When beta-Al2TiO5 (Cmcm) is calculated with r2SCAN, the shear modulus of elasticity is 105 GPa and the Young's modulus E is 268 GPa. In the lab, it shows a Young's modulus of 13 GPa. We ran r2SCAN+U+rVV10 on Co₉FeO₂₀ (P-1, triclinic) and found that its density is 5.02 g/cm3 and its decomposition energy ΔEd (compound minus competing phases) is 220 meV/atom. When YSc₂Al (Immm, orthorhombic) is calculated with r2SCAN, the magnetic moment is 0.00 μB per atom. When Zr4N3 (C2/m) is calculated with r2SCAN, the bulk modulus B0 is 210 GPa. We ran r2SCAN on TcOs₃ (P6₃/mmc, hexagonal) and found that its ΔHf is -0.08 eV/atom. We ran HSE06 on Cu₂Cd₃P₁₀ (R3m, rhombohedral) and found that its calculated direct band gap is 1.66 eV. We ran r2SCAN+rVV10 on CaMnC (P4/nmm, tetragonal) and found that its magnetic moment is 0.00 μB per atom. We ran r2SCAN on Ti₂V₂Co (I4/mmm, tetragonal) and found that its ΔHf is -0.15 eV/atom. We ran r2SCAN on WRu₅Si₄(1 1 0) (P4/mmm, tetragonal) and found that its surface formation energy is 2.12 J m-2. When La3RuIn (P63/mmc) is calculated with r2SCAN, the V/N is 30.1 Å³/atom. We ran LDA on Al4SiC4 (Pnma) (compare: mixture) and found that its DFT-LDA atomic volume is 10.93 Å³/atom and its LDA formation energy is -0.144 eV/atom. When Al4SiC4 (P63mc) is measured, the volume is 11.20 Å³/atom (298 K, diffraction). We ran r2SCAN on Pb3Ga4O12 (P-1) and found that its V/N is 11.5 Å³/atom. When paramelaconite (Cu₄O₃) is calculated with r2SCAN+U+rVV10, the maximum local magnetic moment is 0.64 Bohr magnetons, the μ_0M_s is 0.00 T and the energy gain of the FM state over the most stable alternative spin configuration is -19 meV per magnetic atom. Measurements on it find an ordered moment of 0.46 μB (single crystal, for Cu, single-crystal neutron diffraction). When Bi₄Ta₂O₁₁(1 0 1) (P-1, triclinic) is calculated with r2SCAN, the E_vac − E_VBM is 5.89 eV. We ran a photovoltaic cell's simulation (drift-diffusion from r2SCAN and HSE06, with an input set by hand) on In₃AlP₄ (I-42m, tetragonal) (light: 638, lifetime: 1, gap: HSE06, bands: semilocal, shift: -0.08) (remark: with an input set by hand) and found that its ηPV (638 nm laser illumination) is 54.0 %, its open-circuit photovoltage under laser excitation at 638 nm is 1.42 V, its Isc per watt of incident laser power at 638 nm is 479 mA/W and its FF under 638 nm laser irradiation is 79 %. We ran r2SCAN+DMFT at 600 K with a fixed double counting on MnCoSi₂ (P2₁, monoclinic) and found that its magnetic-ion contribution to the states at the poorer edge of the DMFT gap (0 if there is no gap or a wide band sets it) is 0.00 %.